Simulation summary

rev-vdW-DF2 predicts that Sn2ZnGeO4 (#8) has an average volume per atom of 15.2 Å³/atom.
DFT-LDA predicts that ordered Sn0.5Ge1.5SiP4 (#6) has a D(E) averaged from about 0.4 eV below to about 0.4 eV above EF of 0.193 states/eV per atom.
MACE-MPA-0 (machine-learned potential) gives InAl5N5As (P3m1) an average volume per atom of 13.0 Å³/atom.
DFT (PBE) predicts that Ga7P4Sb3 (Cm) (Cm order with 33% unlike pairs) has a calculated density of 4.744 g/cc, an average nearest-neighbor distance of 2.466 Å, an a of 13.55 Å, a cell length b of 4.110 Å, a c of 12.34 Å and a conventional unit cell angle β of 95.58 degrees.
DFT-LDA gives CoIr (#194) (biaxially strained by +3.6% in the (0001) plane, cell otherwise fixed) (remark: not the ground state) a D(E) averaged from about 0.2 eV below to about 0.2 eV above EF of 1.571 states/eV per atom, an average vF of 2.880 10⁵ m/s, a spin polarization P close to the Fermi level of -14.18 % and a max. atomic spin moment ms of 1.533 Bohr magnetons.
HSE03 predicts that Sc2O3 (scandium oxide) (#167) has a calculated E_gap of 5.89 eV. Experiment gives Sc2O3 (Ia-3) a band gap of 6.3 eV.
DFT (PBE) gives ordered Ta1.5Nb0.5S5 (#99) (P = 1 GPa) an a of 6.497 Å, a c of 11.20 Å, a calculated density of 3.359 g/cc, an average nearest-neighbor distance of 2.318 Å, a shortest S–neighbor distance in the first coordination shell of 2.262 Å and a longest center-to-vertex distance in the S coordination polyhedron of 2.363 Å.
DFT (PBEsol) predicts that ordered Sn0.125Ge0.75Si0.125 (#8) (under biaxial strain of -1.5% in the (001) plane) has a D(E) averaged from about 0.2 eV below to about 0.2 eV above EF of 0.046 states/eV per atom, a strain energy of 4.695 meV/atom and an average of the two in-plane principal stresses (tension taken as positive) of -2.081 GPa.
DFT (PBE) predicts that AgBr (silver bromide) (#225) (lattice fixed to that of AgCl) (remark: without LO-TO splitting) has a highest optical phonon frequency at Γ of 115 1/cm. When unstrained AgBr (NaCl type, Fm-3m) is measured, the zone-centre TO phonon is 79 cm⁻¹.
PET-OMat-S (machine-learned potential) predicts that Al2NiCo (#65) (under biaxial strain of +0.5% in the (001) plane) has a strain energy of 0.322 meV/atom and an average of the two in-plane principal stresses (tension taken as positive) of 0.889 GPa.
PBE+D3 gives In3P2Sb (P3m1) a ΔEf of -0.17 eV atom⁻¹.
DFT (PBEsol) predicts that an isolated sheet of ZrHf2Se6 (-1.5% in-plane biaxial strain) has a valence band maximum below the vacuum level of 5.31 eV.
PET-OMat-S (machine-learned potential) predicts that MoTiGeSi3 (#38) has an average volume per atom of 14.3 Å³/atom.
DFT (PBE) gives Sn4Pb (#119) (remark: doubtful) a D(E) averaged from about 0.2 eV below to about 0.2 eV above EF of 0.139 states/eV per atom.
DFT-LDA gives a sheet of WMoS4 a valence band maximum below the vacuum level of 6.04 eV.
DFT (PBEsol) gives Ga3Cd5 (#12) (lattice fixed to that of Tl5Ga3) (remark: doubtful) a total DOS at the Fermi energy of 0.420 states/eV per atom.
r2SCAN+rVV10 predicts that ordered MoS0.75Te1.25 (#8) ([010] axis strained uniaxially by -1.2%) has a harmonic mean of the directional hole effective masses of 1.328 m₀, a strain energy of 1.465 meV/atom and an applied uniaxial stress (σ > 0 for tension) of -1.782 GPa.
RPBE predicts that hcp silver has a D(E) averaged from about 0.2 eV below to about 0.2 eV above EF of 0.287 states/eV per atom and an average vF of 13.58 10⁵ m/s.
MACE-MPA-0 (machine-learned potential) gives Mg2BeS2Se (#156) (remark: without LO-TO splitting) a highest optical phonon frequency at Γ of 553 1/cm.
DFT (PBEsol) gives Co6WTa (#187) ([0001] axis strained uniaxially by -2%) (remark: doubtful) a strain energy of 6.890 meV/atom.
PET-OMAD-S (machine-learned potential) predicts that ordered In0.625Ga0.375Te (#5) has an average volume per atom of 29.4 Å³/atom.
rVV10 predicts that SiS2-type beryllium chloride (under biaxial strain of -2% in the (100) plane) has an effective mass of electrons of 0.61 m₀.
DFT-LDA predicts that SnZnMg3Pt3 (#25) (lattice fixed to that of Pt3Cd3ZnSn) has a D(E) averaged from about 0.2 eV below to about 0.2 eV above EF of 0.379 states/eV per atom.
DFT-LDA gives an isolated sheet of GaCuAsCl an average nearest-neighbor distance of 2.379 Å, a height difference Δz between the highest and lowest atoms of 3.518 Å, an a of 3.966 Å and a ⟨dNN⟩ (Ga site, 7-fold coordination) of 2.819 Å.